At the PBEsol level, Mo<sub>3</sub>Al [Pm-3n] (cell parameters taken from V<sub>3</sub>Al) shows an average distance from each atom to its closest neighbor of 2.452 Å and a mean bond length between the Mo site and its 14 nearest neighbours of 2.768 Å.
In experiments on CoPt (tetragonal, P4/mmm), the saturation moment per atom is 1.18 μB (low temperature). According to LDA, CoPt [P6<sub>3</sub>/mmc] (FM spin arrangement) has a magnetization M of 1.07 μB per atom.
According to PBEsol, HfTa3O8 [R-3] has a mean atomic volume of 10.8 Å³/atom.
According to PET-MAD-S 1.6 (machine-learned potential), ordered Sn<sub>0.125</sub>Ge<sub>0.875</sub> [Amm2] has a mean atomic volume of 24.6 Å³/atom.
Measurements on unstrained Ag3Sn (Pmmn) find a volume of 18.49 Å³/atom (diffraction). At the LDA level, orthorhombic Ag<sub>3</sub>Sn (uniaxially strained by +0.8% along [001]) shows a mean atomic volume of 17.6 Å³/atom.
According to PET-OMat-S (machine-learned potential), PdNiZn<sub>2</sub> [P4/mmm] (uniaxially strained by -0.8% along [110]) has a strain energy per atom of 0.055 meV/atom and a uniaxial normal stress (compression negative) of -0.023 GPa.
According to MACE-MPA-0 (machine-learned potential), ordered Cd<sub>0.75</sub>Zn<sub>0.25</sub>Se [Cm] has a ΔH<sub>f</sub> of -0.65 eV atom⁻¹.
According to PBE, NbW [P21/m] has a ΔH<sub>f</sub> of -0.05 eV atom⁻¹.
At the PBEsol level, Fe<sub>2</sub>InP [P2<sub>1</sub>] shows a minimum distance from Fe to its nearest neighbors of 2.157 Å and a distance from iron to the furthest atom in its first coordination sphere of 2.290 Å.
According to EAM (force field), TiTaMo<sub>2</sub> [Fm-3m] has a mean atomic volume of 16.5 Å³/atom.
When ReO3 (Pm-3m) is measured, the bulk modulus is 200 GPa (isothermal, linear PV fit). According to PBEsol, cubic rhenium trioxide has a bulk modulus B<sub>0</sub> of 259 GPa.
In the lab, unstrained CuC2N2S2 (P-1) shows a volume of 17.25 Å³/atom (300 K, diffraction). At the PBE+D3(BJ) level, CuC<sub>2</sub>N<sub>2</sub>S<sub>2</sub> [P-1] (+1% biaxial strain parallel to (010)) shows a mean atomic volume of 17.0 Å³/atom.